Calculated properties

Calculations on trigonal MgSiN<sub>2</sub> [P3m1] with PET-OMat-S+D3(BJ) (machine-learned potential) yield a volume of 10.8 Å³/atom.
With MACE-MPA-0 (machine-learned potential), we obtain for orthorhombic ordered Hg<sub>0.25</sub>Mg<sub>0.5</sub>Zn<sub>0.25</sub>S<sub>0.5</sub>Se<sub>0.5</sub> [Amm2] a volume of 25.3 Å³/atom.
Experimentally, GaPO4 (P3121) has a volume of 12.74 Å³/atom (293 K, diffraction). With MACE-MPA-0+D3(BJ) (machine-learned potential), we obtain for tetragonal GaPO<sub>4</sub> [I-4] a volume of 15.1 Å³/atom.
With r²SCAN, we obtain for ZrMo2N3 [Cmc21] a volume of 10.8 Å³/atom.